[LAK] rocksalt rubidium bromide: E_form = -2.1 eV/atom [experimental value: formation enthalpy -389.2 kJ/mol (298 K, thermochemical table)]
[LDA] Cd5Hg3Te8 in Pm, Pm order with 50% unlike pairs: E_form = -0.3 eV/atom
[LAK] FeSb in P63/mmc, spins ferromagnetic (remark: doubtful: it includes the strain energy of another functional's geometry): E_form = 0.5 eV/atom [experimental value: FeSb (P63/mmc): formation enthalpy -10 kJ/mol (298 K)]
[MACE-MPA-0 (machine-learned potential)] Na2GeSnO4 in P-6m2: E_form = -1.4 eV/atom
[vdW-DF-C09] cubic Sr₂TiSnO₆ in Fm-3m: E_form = -3.0 eV/atom
[vdW-DF-cx] hexagonal MnZnO₂ in P-6m2 (remark: not the ground state): E_form = -1.5 eV/atom
[PBEsol] rhombohedral SnGe₂Si₇ in R3m: E_form = 0.1 eV/atom
[LAK] Pb3Ti2O7 in I4/mmm (remark: doubtful: it includes the strain energy of another functional's geometry): E_form = -2.4 eV/atom
[PBE] Ba2ZrTiO6 in Pmm2: E_form = -3.2 eV/atom
[SevenNet-l3i5 (machine-learned potential)] ScLaInAlO6 in R3: E_form = -2.8 eV/atom
[PET-OMAD-S (machine-learned potential)] WMo5N6 in P-3m1: E_form = -0.6 eV/atom
[LDA] LiTaO3 in C2/c (remark: doubtful: it includes the strain energy of another functional's geometry): E_form = -3.0 eV/atom [experimental value: LiTaO3 (rhombohedral, R3c): formation enthalpy -1416 kJ/mol (powder, 298 K, oxide melt solution calorimetry with thermochemical cycle)]
[LAK] rhombohedral Al₄PAs₃ in R3m (remark: doubtful: it includes the strain energy of another functional's geometry): E_form = -0.6 eV/atom
[PET-OMat-S (machine-learned potential)] hafnium(IV) sulfide, freestanding sheet: E_form = -1.6 eV/atom
[PET-MAD-S 1.6 (machine-learned potential)] monoclinic Zn₃Cd₄SeTe₆ in Cm: E_form = -0.6 eV/atom
[PBEsol] orthorhombic RuCu in Cmmm: E_form = 0.4 eV/atom